Computed values

Compound & Symmetry & System & Method & Remark & Result & experiment \\
\hline
N & C222_1 & P = 1 GPa & M06-SX & - & calculated minimum direct band gap 10.29 eV; median photon energy of the optical transitions 14.70 eV & N2 (Pa-3): optical gap = 8.5 eV (film, 6 K, VUV absorption) \\
InAlB2N4 & I-42m & - & DFT-r2SCAN & - & polycrystalline shear modulus in the Voigt-Reuss-Hill approximation 146.3 GPa; Hill Young's modulus EH 366.1 GPa; elastic constant C11 367.8 GPa; elastic constant C12 174.3 GPa; elastic constant C13 166.9 GPa & - \\
Tl2S5 & C2/m & - & PET-MAD-S 1.6 (machine-learned potential) & - & bulk modulus 24 GPa & - \\
WPtS2Se2 & Cm & - & BEEF-vdW & - & density of electronic states g(E) within roughly 0.2 eV on either side of the Fermi level 0.514 states/eV per atom & - \\
CsRbNbCl4Br2 & I-4m2 & uniaxial strain ε = -3% along [001] & SevenNet-l3i5 (machine-learned potential) & - & E_strain 0.605 meV/atom; σ (uniaxial, tension positive) -0.183 GPa & - \\
CsAu2P & I41/amd & - & MACE-MPA-0 (machine-learned potential) & - & minimum optical phonon frequency ω_min at the Γ point (imaginary modes negative) -28.45 cm-1 & - \\
Ba2CaTaO6 & C2/m & biaxial ε∥ = -0.5%, (001) plane & MS1 & - & mean atomic volume 15.5 A^3/atom & - \\
HBr phase III & - & biaxial ε∥ = -2.4%, (001) plane & MACE-MPA-0+D3(BJ) (machine-learned potential) & - & E_strain 0.512 meV/atom; ⟨σ∥⟩ (tension positive) -0.157 GPa & - \\
Co3Ni2Si5 & P4/mmm & - & DFT-HSE06 & - & bulk modulus 218 GPa & - \\
Sr3CoC3P2N & Pm & - & LAK & doubtful: it includes the strain energy of another functional's geometry & formation energy -0.40 eV per atom & - \\
Zr2TiCrS8 & P-3m1 & - & PBEsol+SOC & - & net magnetic moment μ 0.18 μ_B/atom & - \\
NiAl3 & Pmmm & biaxial ε∥ = -2.4%, (010) plane & PET-OMAD-S (machine-learned potential) & - & E_strain 10.60 meV/atom; ⟨σ∥⟩ (tension positive) -5.291 GPa & - \\
TaNbAs2P2 & Pm & - & SevenNet-l3i5 (machine-learned potential) & - & polycrystalline shear modulus in the Voigt-Reuss-Hill approximation 63.78 GPa; Hill Young's modulus EH 166.7 GPa; Poisson's ratio (Hill) 0.307; polycrystalline longitudinal sound velocity 5.376 km/s; polycrystalline shear wave velocity 2.838 km/s; θD^el 367.5 K & - \\
Pd5Pt & P-62m & - & MACE-MPA-0 (machine-learned potential) & - & bulk modulus 158 GPa & - \\
MoIr3 & P6_3/mmc & uniaxial strain ε = +1.5% along [1-100] & DFT-r2SCAN & - & lattice parameter a 5.570 angstrom; cell parameter along the c axis 4.379 angstrom; density 19.16 g/cc; average nearest-neighbor distance ⟨dNN⟩ 2.709 angstrom; d_min(Ir–first shell) 2.708 angstrom; longest Ir–X distance (X = first-shell neighbor) 2.787 angstrom & unstrained MoIr3 (MgCd3 type, P63/mmc): a = 5.487, c = 4.385 Å \\
Ca2Au2Cu3 & C2/m & uniaxial strain ε = -2.4% along [001] & DFT-r2SCAN & - & density of electronic states g(E) within roughly 0.2 eV on either side of the Fermi level 0.304 states/eV per atom; E_strain 2.552 meV/atom; σ (uniaxial, tension positive) -1.740 GPa & - \\